Compound  Symmetry  Theory  ΔH$_f$ [eV atom⁻¹]  measured
orthorhombic V$_9$InSn$_2$  Cmcm  DFT (r2SCAN)  -0.07  -
α-B2O3  P3121  r2SCAN0  -2.60  formation enthalpy -1272.8 kJ/mol (hexagonal, 298 K)
tetragonal LaMnAlO$_4$  P4/nmm  r2SCAN+U  -3.09  -
orthorhombic MnIrB  Amm2  DFT (r2SCAN)  -0.41  -
cubic Ti$_2$C (dititanium carbide)  Pn$\bar{3}$m  DFT (r2SCAN)  0.15  -
monoclinic CaNF  P2/m  DFT (r2SCAN)  -2.33  -
tetragonal NbN$_2$ (niobium dinitride)  I4/mmm  DFT (r2SCAN)  -0.76  -
tetragonal KBaNbMoO$_6$  I4$_1$22  DFT (r2SCAN)  -2.72  -
MgSb2O6  Pbcn  r2SCAN+rVV10  -2.00  MgSb2O6 (P42/mnm): formation enthalpy -1733 kJ/mol, or -1.996 eV per atom (at 298 K, from the Gibbs energy and entropy)
ZnNiZrO5  P4/nmm  r2SCAN+U  -1.80  -
LaMnN2  Pmmn  DFT (r2SCAN)  -1.15  -
tetragonal ScVGe  I4/mmm  DFT (r2SCAN)  -0.70  -
trigonal Ag$_3$B$_2$  P$\bar{3}$  DFT (r2SCAN)  0.14  -
tetragonal CdBeO$_2$  I$\bar{4}$2d  DFT (r2SCAN)  -2.01  -
tetragonal BaIr$_2$Al$_2$  I4/mmm  DFT (r2SCAN)  -0.64  -
monoclinic Ag$_2$Bi$_2$O$_3$  C2  r2SCAN+rVV10  -0.88  -
monoclinic Ni$_2$Ga$_2$O$_5$  C2/m  r2SCAN+U  -1.77  -
tetragonal MnFe$_2$S$_4$  I$\bar{4}$2m  DFT (r2SCAN)  -0.66  -
monoclinic Cs$_4$WS$_5$  P2$_1$/m  DFT (r2SCAN)  -1.18  -
tetragonal Ca$_5$Pd$_3$N$_5$  P4/mmm  DFT (r2SCAN)  -0.66  -
CuMgMo2N3  Pm  DFT (r2SCAN)  -0.72  -
monoclinic Ba$_4$CuO$_4$  Cm  DFT (r2SCAN)  -2.30  -
D019 ZrNi$_3$  -  BEEF-vdW  -0.48  -
orthorhombic LiBC$_7$  Pnma  BEEF-vdW  -0.07  -
monoclinic Y$_2$FeS$_5$  P2$_1$/c  r2SCAN+rVV10  -1.65  -
tetragonal Sr$_2$La$_2$Fe$_8$Ge$_3$Si$_5$  P4mm  DFT (r2SCAN)  -0.37  -
Ce2MnSe4  Pc  DFT (r2SCAN)  -1.84  -
triclinic Ag$_4$PtSe$_3$  P$\bar{1}$  r2SCAN+rVV10  -0.17  -
tetragonal Na$_2$Li$_2$Mn$_2$P$_2$S  I4mm  DFT (r2SCAN)  -0.96  -
tetragonal MgTaO$_3$  I$\bar{4}$m2  DFT (r2SCAN)  -2.72  -
monoclinic VZnC  C2/m  DFT (r2SCAN)  -0.32  -
monoclinic Al$_3$O$_4$  C2/m  DFT (r2SCAN)  -3.08  -